With PBEsol, we obtain for BeCd$_{3}$S$_{2}$Se$_{2}$ (space group P3m1) (+1% biaxial strain in the (11-20) plane) a hole mass (harmonic mean over directions) of 0.329 m_e, an energy relative to the unstrained cell of 1.228 meV/atom and a mean in-plane stress, positive in tension of 0.945 GPa.

Calculations on BAl$_{2}$N$_{3}$ (space group Immm) with PBE yield a computed smallest direct gap of 3.447 eV.

With PBE, we obtain for InGaAl2O6 (space group Cm, No. 8) (uniaxial strain ε = +1.5% along [001]) a computed smallest direct gap of 2.792 eV.

Calculations on SnGe (space group P6$_{3}$mc) with r2SCAN yield a volume of 28.7 Å³/atom.

With r2SCAN, we obtain for CrNiSe$_{2}$ (space group P-3m1) (+0.8% uniaxial strain along [1-100]) a net moment of 0.50 μB/atom.

With PBEsol, we obtain for Co$_{3}$Fe (space group C2/m) (+1.2% biaxial strain in the (001) plane) a lattice constant a of 8.269 Å, a lattice constant b of 2.497 Å, a lattice constant c of 4.225 Å, a density of 9.024 g/cm³, a mean distance to the nearest neighbour of 2.438 Å and a shortest distance from Co to its first shell of neighbours of 2.426 Å.

Calculations on VAsCl (space group Amm2) with PBE+D3(BJ) yield an energy of formation of -0.49 eV/atom.

Calculations on InScN2 (space group P-4m2) (-0.5% biaxial strain in the (001) plane) with SevenNet-l3i5+D3(BJ) (machine-learned potential) yield an energy relative to the unstrained cell of 0.294 meV/atom and a mean in-plane stress, positive in tension of -0.631 GPa.

Calculations on W$_{3}$Mo$_{5}$ (space group C2/m) (+2.25% shear strain between [001] and [010]) with PBEsol yield a density of states within about 0.2 eV of the Fermi level of 0.527 states/eV per atom, an energy relative to the unstrained cell of 3.659 meV/atom and a shear stress of 3.454 GPa.

With r2SCAN, we obtain for AuRuC$_{2}$O$_{6}$ (space group R-3) (remark: doubtful: it includes the strain energy of another functional's geometry) an energy of formation of -0.90 eV/atom.

Calculations on IrNiGeSi (space group Pmc2$_{1}$) (+3.6% uniaxial strain along [001], other dimensions held) with LDA (remark: doubtful) yield an energy relative to the unstrained cell of 18.41 meV/atom.

Calculations on NiFe (space group Pm-3m) with PBE yield a volume of 11.6 Å³/atom. Measurements on NiFe (P4/mmm) find a volume of 11.49 Å³/atom (diffraction).

Calculations on GeSi$_{5}$N$_{8}$ (space group Pm) (-3.6% biaxial strain in the (100) plane) with PBEsol yield an energy relative to the unstrained cell of 41.52 meV/atom and a mean in-plane stress, positive in tension of -17.73 GPa.

Calculations on Re$_{2}$S$_{2}$SeTe (space group P3m1) with PBE+D3(BJ) yield a density of 9.243 g/cm³, a mean distance to the nearest neighbour of 2.488 Å, a lattice constant a of 3.262 Å, a lattice constant c of 12.54 Å and a mean distance from the Re site to its 6 nearest neighbours of 2.512 Å.

With HSE03, we obtain for YSc$_{2}$In$_{3}$N$_{6}$ (space group C2/m) (+0.5% biaxial strain in the (010) plane) a computed band gap of 2.73 eV.

Calculations on Ca$_{3}$Ga$_{8}$ (space group Immm) (+1% biaxial strain in the (001) plane) with r2SCAN yield a volume of 21.6 Å³/atom.